With GGA-PBEsol, we obtain for Ni₂TeO in P4/mmm (remark: not the ground state) a volume per atom of 14.3 Å³ per atom. Calculations on ZrTiSi2 in Pmc21 (-1% uniaxial strain along [001]) with r²SCAN yield a volume per atom of 16.2 Å³ per atom. With optB88-vdW, we obtain for BaBrI in F4̄3m (under 4 GPa) a volume per atom of 38.8 Å³ per atom. With PET-OMat-S (machine-learned potential), we obtain for delta-WN in P-6m2 a volume per atom of 10.4 Å³ per atom. Measurements on WN (P-6m2) find a volume of 10.23 Å³/atom (diffraction). Calculations on V₄FeS₈ in F4̄3m with r²SCAN yield a volume per atom of 17.8 Å³ per atom. Calculations on NbSiC₂ in P6₃mc with PET-OMat-S (machine-learned potential) yield a volume per atom of 12.5 Å³ per atom. Calculations on nitratine (NaNO3) in R-3c with SevenNet-l3i5+D3(BJ) (machine-learned potential) yield a volume per atom of 12.4 Å³ per atom. In experiments on it, the volume is 12.28 Å³/atom (diffraction). With GGA-PBEsol, we obtain for Ti₂TaAlC₂ in P6₃/mmc ((0001) in-plane biaxial strain of -1.2%) a volume per atom of 12.5 Å³ per atom. Calculations on SrSnS₃ in R3m with rev-vdW-DF2 yield a volume per atom of 24.1 Å³ per atom. With PBE+D3(BJ), we obtain for ZrTi₂SnS₈ in C2/m (-1.5% axial strain in the [100] direction) a volume per atom of 20.0 Å³ per atom. With PET-OMAD-S (machine-learned potential), we obtain for ordered In₀.₅Sc₀.₅N in P3m1 a volume per atom of 14.8 Å³ per atom. Calculations on calcite-type VBO₃ (spins antiparallel between neighbouring (0001) planes) with GGA-PBE yield a volume per atom of 9.2 Å³ per atom. Experimentally, VBO3 (R-3c) has a volume of 8.64 Å³/atom (diffraction). Calculations on Mn₂Cd₂N in Cmmm with PET-OMat-S (machine-learned potential) (remark: doubtful) yield a volume per atom of 15.3 Å³ per atom. With r²SCAN, we obtain for SiC in Pmm2 ((010) in-plane biaxial strain of +1.2%) a volume per atom of 10.8 Å³ per atom. Experimentally, unstrained SiC (24-layer polytype, R3m) has a volume of 10.37 Å³/atom (diffraction). With PBE+D3, we obtain for Al₄Te₂SeS in P3m1 ((0001) in-plane biaxial strain of +1.5%) a volume per atom of 28.0 Å³ per atom. With GGA-PBE, we obtain for Rb₂PbO₃ in Cmc2₁ a volume per atom of 21.3 Å³ per atom. In experiments on it, the volume is 20.34 Å³/atom (diffraction). Calculations on TiTa₂NbN₄ in R3m (under 6 GPa) with GGA-PBE yield a volume per atom of 10.3 Å³ per atom. With PET-MAD-S 1.6 (machine-learned potential), we obtain for WMo₂ in P3̄m1 ((0001) in-plane biaxial strain of -1%) a volume per atom of 15.7 Å³ per atom. With GFN1-xTB (tight binding), we obtain for W2TiSnS8 in P-6m2 (remark: doubtful: it relaxed to a cell whose proportions differ from the given one's by over 8%) a volume per atom of 16.8 Å³ per atom. Calculations on HfRhGe in P6̄2m ((0001) in-plane biaxial strain of -1%) with r²SCAN yield a volume per atom of 16.1 Å³ per atom. With GGA-PBEsol, we obtain for WIrO6 in P4/mmm (+2.4% uniaxial strain along [001]) a volume per atom of 13.7 Å³ per atom. With RPBE, we obtain for rutile TiO₂ in P4₂/mnm a volume per atom of 10.9 Å³ per atom. Experimentally, TiO2 (P42/mnm) has a volume of 10.41 Å³/atom (diffraction). With PBE+U, we obtain for Gd₂Pt₆Al₃ in R3̄c a volume per atom of 18.4 Å³ per atom. Calculations on cubic perovskite PbTiO₃ (under 4 GPa) with PET-MAD-S 1.6+D3(BJ) (machine-learned potential) yield a volume per atom of 11.8 Å³ per atom. Experiment gives PbTiO3 (P4mm) at ambient pressure a volume of 12.68 Å³/atom (298 K, diffraction). With SevenNet-l3i5 (machine-learned potential), we obtain for Sc₁₂MnCoTe₄ in P6̄2m (under 2 GPa) a volume per atom of 21.4 Å³ per atom. With PBE+D3(BJ), we obtain for CaGa₂ in P6/mmm a volume per atom of 21.1 Å³ per atom. With DFT-LDA, we obtain for PNbO₄ in Cmmm a volume per atom of 9.3 Å³ per atom. With MACE-MPA-0 (machine-learned potential), we obtain for Pb₂ScBiO₆ in P4/mmm a volume per atom of 14.9 Å³ per atom. With r2SCAN+D3(BJ), we obtain for ordered PtS₀.₅Se₁.₅ in P2₁/m a volume per atom of 20.5 Å³ per atom. Calculations on L12 FeNi₃ with r²SCAN yield a volume per atom of 10.8 Å³ per atom. Measurements on it find a volume of 11.14 Å³/atom (diffraction). With revPBE, we obtain for MnCoPt₃Ni₃ in P4̄m2 a volume per atom of 13.4 Å³ per atom. Calculations on VN in P6₃/mmc ((0001) in-plane biaxial strain of +0.5%) with GGA-PBEsol yield a volume per atom of 8.4 Å³ per atom. In the lab, unstrained VN (Fm-3m) shows a volume of 8.79 Å³/atom (diffraction).